DFT results

We ran Stillinger-Weber (force field) on the cadmium mercury zinc telluride CdHgZnTe3 (Cc) and found that its V/N is 31.9 Å^3/atom.

When the yttrium indium aluminum nitride YIn2AlN4 (I4/mmm) (under 4 GPa pressure) is calculated with PBE, the dilatation ΔV/V is -2.282 %.

Experiment gives SnO2 (P42/mnm) a highest zone-centre phonon of 773 cm⁻¹ (rutile (cassiterite), Raman). We ran PBE on rutile SnO2 (P42/mnm) (remark: without LO-TO splitting) and found that its highest optical phonon frequency at Γ is 682 cm⁻¹.

When TiTaRu2 intermetallic (Fm-3m) is calculated with PBEsol, the lattice constant a is 6.189 Å, the ρ_calc is 12.07 g/cc and the mean nearest-neighbour (NN) spacing is 2.680 Å.